SnGeO4 (space group P-421m), (101) surface
functional: r2SCAN
E_surf: 1.2 J/m²

CaMg7Zn16As16 (space group C2/m)
functional: B3LYP
heat of formation: -0.5 eV atom⁻¹

Cu₇MnCr₈O₃₂ (space group P-1, #2)
functional: r2SCANh
total magnetic moment per atom: 0.2 Bohr magnetons per atom

CoTaO₄ (space group C2/m, #12), NM calculation
functional: r2SCAN+rVV10
heat of formation: -2.3 eV atom⁻¹

Hf4Ru5In (space group P4/mmm)
functional: r2SCAN
shear modulus: 104 GPa
Young modulus: 267 GPa

SmSF (space group P4/nmm)
functional: HSE06
remark: 4f levels left out
theoretical minimum direct band gap: 2.14 eV
observed: band gap 2.53 eV (optical absorption edge)

RuAl₃ (100) (space group P4₂/mnm, #136)
functional: r2SCAN+rVV10
E_surf: 2.0 J/m²

PrAg2Zn3 (space group P6/mmm)
functional: r2SCAN
mean atomic volume: 19 Å^3/atom